Simulation summary

Compound & Symmetry & Case & Functional & Remark & Atomic volume [Å3/atom] & experiment \\
\hline
Pb$_{4}$Ga$_{4}$GeS$_{12}$ & P$\bar{4}$2$_{1}$c & +2.4% biaxial strain parallel to (001) & GGA-PBEsol & - & 24 & unstrained Pb4Ga4GeS12 (P-421c): volume = 23.43 Å³/atom (293 K, diffraction) \\
Rb$_{2}$LaReN$_{4}$ & I$\bar{4}$ & pressurized to 0.5 GPa & r²SCAN & - & 21 & - \\
NbW$_{2}$Mo$_{3}$Co$_{7}$ & R3m & - & r²SCAN & - & 13 & - \\
ordered InTe$_{0.25}$S$_{0.75}$ & P2$_{1}$ & - & GGA-PBEsol & doubtful: it relaxed to a cell whose proportions differ from the given one's by over 8% & 25 & - \\
ZnYAlSeTe$_{3}$ & P1 & - & MACE-MPA-0 (machine-learned potential) & - & 31 & - \\
AlNi$_{7}$ & P2/m & - & r²SCAN & - & 11 & - \\
SrAgO$_{2}$ & P4/mmm & - & SevenNet-l3i5 (machine-learned potential) & - & 16 & - \\
Co$_{3}$Ir & Immm & - & MACE-MPA-0 (machine-learned potential) & - & 12 & - \\
ZnTiF$_{6}$ & R$\bar{3}$ & - & PET-MAD-S 1.6 (machine-learned potential) & - & 13 & - \\
Zn$_{7}$S$_{2}$Se$_{2}$Te$_{3}$ & R3m & - & GGA-PBEsol & - & 24 & - \\
BaYCu2Pb2 & P-3m1 & - & GGA-PBEsol & - & 25 & - \\
Sr$_{3}$Ga$_{2}$As$_{4}$ & C2/m & - & PET-OMAD-S (machine-learned potential) & - & 26 & - \\
Hf$_{3}$FeIr$_{2}$ & P4/mmm & +2.4% biaxial strain parallel to (001) & PET-OMat-S (machine-learned potential) & - & 17 & - \\
MnFe$_{3}$Ga$_{4}$ & P4/mmm & - & GGA-PBEsol & - & 12 & - \\
Sb$_{3}$Te$_{3}$O & P6$_{3}$/m & - & MACE-MPA-0 (machine-learned potential) & - & 31 & - \\
Ti$_{2}$WGe$_{2}$ & P4/mbm & - & rev-vdW-DF2 & - & 16 & - \\
Mn3Si & Fm-3m & - & r²SCAN & - & 12 & volume = 11.71 Å³/atom (diffraction) \\
KBiSTe & Cm & - & DFT-LDA & - & 31 & - \\
AlGa$_{4}$NAs$_{4}$ & R3m & - & PET-OMAD-S (machine-learned potential) & - & 20 & - \\
PdNiCuIn & Pmmm & - & DFT-LDA & - & 13 & - \\
Ru$_{2}$CeBP & Cmcm & - & GGA-PBEsol & - & 15 & - \\
TaV$_{2}$C$_{2}$ & Cmc2$_{1}$ & - & GGA-PBEsol & - & 11 & - \\
ordered Cd$_{0.125}$Zn$_{0.875}$S$_{0.625}$Se$_{0.375}$ & P3m1 & - & Stillinger-Weber (force field) & - & 22 & - \\
Cs$_{2}$CuAuI$_{6}$ & I4/mmm & - & HSE & - & 43 & - \\